Computed values

spinel CdGa₂O₄ | GFN1-xTB (tight binding) | atomic volume: 12.3 A^3/atom
BeCdSeS [Pmm2, No. 25] | LDA | atomic volume: 19.9 A^3/atom
1T-PtTe₂, (101̄0) in-plane biaxial strain of -0.5% | PBEsol | atomic volume: 25.0 A^3/atom; vs measured: unstrained PtTe2 (P-3m1): volume = 24.43 Å³/atom (diffraction)
BaFe₂S₃ [Cmcm, No. 63], uniaxially strained by +1.5% along [100] | PET-MAD-S 1.6 (machine-learned potential) | atomic volume: 20.0 A^3/atom; vs measured: unstrained BaFe2S3 (Cmcm): volume = 21.70 Å³/atom (diffraction)
HfNbAlC [P3̄m1, No. 164], 0% unlike-species pairs, P3̄m1 ordering | PBE | atomic volume: 15.7 A^3/atom
GeSiO4 [Cmmm] | PET-MAD-S 1.6 (machine-learned potential) | atomic volume: 8.5 A^3/atom
PbBe₂Ge₂ [P4/nmm, No. 129] | PBEsol | atomic volume: 16.8 A^3/atom
Ca₂NCl [P3̄m1, No. 164] | PET-MAD-S 1.6+D3(BJ) (machine-learned potential) | atomic volume: 18.7 A^3/atom
zinc-blende InP [F-43m], -1% uniaxial strain along [110] | PBE | atomic volume: 26.3 A^3/atom; vs measured: unstrained InP (F-43m): volume = 25.41 Å³/atom (diffraction)
rock-salt MgSe [Fm3̄m, No. 225], uniaxially strained by -0.75% along [110] | r2SCAN | atomic volume: 20.4 A^3/atom
brookite TiO₂ [Pbca, No. 61] | rigid-ion Morse (force field) | atomic volume: 10.8 A^3/atom; vs measured: volume = 10.72 Å³/atom (diffraction)
Ba2SrTi3O9 [Cmmm], +1.2% uniaxial strain along [100] | rigid-ion Morse (force field) | atomic volume: 12.6 A^3/atom